First-principles data

Within PET-OMat-S (machine-learned potential), cubic H6 K2 Sn1 (Fm-3m, no. 225) is found to have a mean atomic volume of 16.2 Å3/atom.
tetragonal Cu1 Hf2 Sn1 (P4/mmm, no. 123) was studied in HSE06 hybrid DFT, where its mean atomic volume equals 19.3 Å3/atom.
Within PET-OMat-S (machine-learned potential), trigonal Al2 Fe7 (P-3m1, no. 164) is found to have a mean atomic volume of 11.8 Å3/atom.
orthorhombic Ag3 Al1 (Cmmm, no. 65) was studied in vdW-DF-cx, where its mean atomic volume equals 16.4 Å3/atom.
cubic As1 Si1 Ti6 (Pm-3, no. 200) was studied in r2SCAN-L, where its mean atomic volume equals 15.6 Å3/atom.
Within r2SCAN+rVV10, hexagonal Ge1 N2 P1 Ti4 (P-6m2, no. 187) is found to have a mean atomic volume of 12.4 Å3/atom.
Within MACE-MPA-0 (machine-learned potential), WMoRuCu (Pmm2) is found to have a mean atomic volume of 14.5 Å3/atom.
trigonal Co1 Fe2 Ir6 (P-31m, no. 162) (+3% isotropic strain within the (0001) plane) was studied in GGA-PBEsol, where its mean atomic volume equals 13.7 Å3/atom.
monoclinic Ag1 Bi1 In2 Ni1 Sb1 (C2, no. 5) was studied in GAM, where its mean atomic volume equals 23.0 Å3/atom.
triclinic F4 S3 Se1 Zn4 (P1, no. 1) was studied in r2SCAN meta-GGA, where its mean atomic volume equals 20.1 Å3/atom.
Within GGA-PBEsol, orthorhombic ordered ZnS0.5Se0.5 (Pmc21, no. 26) is found to have a mean atomic volume of 20.7 Å3/atom.
Within SG4, tetragonal Ag1 Rb1 Se1 (P4/nmm, no. 129) is found to have a mean atomic volume of 27.2 Å3/atom.
LaAuPd2 (R3m) was studied in OFR2, where its mean atomic volume equals 21.0 Å3/atom.
Within HSE06 hybrid DFT, tetragonal AgGaS2 (+1.2% uniaxial deformation along [110]) is found to have a mean atomic volume of 21.8 Å3/atom. In the lab, unstrained AgGaS2 (I-42d) shows a volume of 21.15 Å³/atom (diffraction).
tetragonal Al2 Sc3 Zn1 (P4/mmm, no. 123) was studied in BEEF-vdW, where its mean atomic volume equals 19.1 Å3/atom.
Within DFT-LDA, ilmenite-type ZnGeO3 (R-3, no. 148) is found to have a mean atomic volume of 9.6 Å3/atom.